orthorhombic Al3Rh2Sr [#63] was studied in r²SCAN, where its atomic volume equals 18.9 Å³ per atom. Within r²SCAN+rVV10, HgIn5Br6 [C2/m] is found to have an atomic volume of 31.9 Å³ per atom. Within r²SCAN+U+rVV10, triclinic MnCu2Br8 [#2] is found to have an atomic volume of 27.4 Å³ per atom. FeIr4Al5 [P4/mmm] was studied in r²SCAN, where its atomic volume equals 13.0 Å³ per atom. Within r²SCAN, PtCuZn3Sn2 [P63/mmc] is found to have an atomic volume of 17.6 Å³ per atom. Within r²SCAN, trigonal NbTaMgRa3O9 [#156] is found to have an atomic volume of 14.3 Å³ per atom. Within r²SCAN+U, tetragonal MnCs3F6 [#139] is found to have an atomic volume of 21.2 Å³ per atom. tetragonal Pt12Pd3Cr [#123] was studied in r²SCAN, where its atomic volume equals 15.1 Å³ per atom. cubic ordered CaIn0.5Ga0.5 [#225] was studied in r²SCAN, where its atomic volume equals 26.4 Å³ per atom. HfTiAs [Pnma] was studied in r²SCAN, where its atomic volume equals 17.3 Å³ per atom. LaNiRuGa2 [I-4m2] was studied in r²SCAN, where its atomic volume equals 18.2 Å³ per atom. Within r²SCAN, cubic ZrPdF6 [#225] is found to have an atomic volume of 18.2 Å³ per atom. Within r²SCAN, tetragonal ZnY2Ca [#99] is found to have an atomic volume of 29.8 Å³ per atom. Within r²SCAN, monoclinic GaCuSrF6 [#5] is found to have an atomic volume of 14.4 Å³ per atom. In experiments on Na2CaZrSi2O7F2 (P21/c), the volume is 12.78 Å³/atom (diffraction). Within r²SCAN, Na2CaZrSi2O7F2 [P21/c] is found to have an atomic volume of 12.8 Å³ per atom. triclinic C28H28N2Ni2O14 [#2] was studied in r²SCAN+rVV10, where its atomic volume equals 9.0 Å³ per atom.